Simulation summary

Calculations on monoclinic SrMgZnN2 (P2/m) (1 + 1 superlattice) with HSE06@PBE yield a theoretical band gap of 2.1 eV.
Calculations on a sheet of GaSe (two layers, turned 180°, Se over a hollow) with PBE+D3(BJ) yield a theoretical band gap of 1.5 eV.
Calculations on an ultrathin sheet of TiSSe with PBE+D3(BJ) yield a theoretical band gap of 0.0 eV.
With r2SCAN+D3(BJ), we obtain for Ag2Li4BiSb (P4/mmm) (1 + 1 superlattice) a theoretical band gap of 0.0 eV.
Calculations on trigonal Sc2O3 (P-3m1) with rSCAN yield a theoretical band gap of 3.9 eV. As measured, Sc2O3 (Ia-3) has a band gap of 5.9 eV (single crystal).
Calculations on monoclinic Zr4S4SeTe3 (Cm) with r2SCAN yield a theoretical band gap of 0.0 eV.
With PBEsol, we obtain for YAl2SiGe (P3m1) (3 + 3 superlattice) a theoretical band gap of 0.0 eV.
With AM05, we obtain for tetragonal Ti4CN (I-4m2) a theoretical band gap of 0.0 eV.
Calculations on a sheet of PtO2 (two layers, turned 180°, O over a deeper O) with LDA yield a theoretical band gap of 1.4 eV.
With LDA, we obtain for trigonal ordered Cd0.5Hg0.5Se (P3m1) (2 + 2 superlattice) a theoretical band gap of 0.0 eV.
Calculations on tetragonal BaSrTi2O6 (P4mm) (1 + 1 superlattice) with HSE06 yield a theoretical band gap of 3.2 eV. In the lab, Ba0.5Sr0.5TiO3 (alloy, Pm-3m) shows an optical gap of 3.2 eV (film, spin-coated at 8000 rpm on Si, annealed at 850 C, Tauc plot from reflectance).
With GW (G₀W₀@LDA), we obtain for WMoS2Se2 (P3m1) (remark: doubtful) a theoretical band gap of 1.2 eV. In the lab, WMoS2Se2 (alloy, P63/mmc) shows an optical gap of 1.74 eV (nanostructure, UV-Vis absorbance).
With PBE, we obtain for orthorhombic Cd2Hg2S3Se (Amm2) (1 + 1 superlattice) a theoretical band gap of 0.0 eV.
Calculations on orthorhombic Mg2ZnCdHg2Te6 (Pmn2_1) (2 + 2 superlattice) with PBE0@PBE yield a theoretical band gap of 2.1 eV.
With PBE+D3(BJ), we obtain for an ultrathin sheet of BiInSeTe2 (two layers, turned 180°, Te over Se) a theoretical band gap of 0.4 eV.
Calculations on orthorhombic ordered Si0.5Ge0.5 (Pmma) (4 + 4 superlattice) with GFN1-xTB (tight binding) yield a theoretical band gap of 0.3 eV. Experiment gives Si0.5Ge0.5 (alloy, amorphous) an optical gap of 1.45 eV (film, hydrogenated a-Si,Ge:H, about 50 at.% Ge, glow discharge, Tauc plot).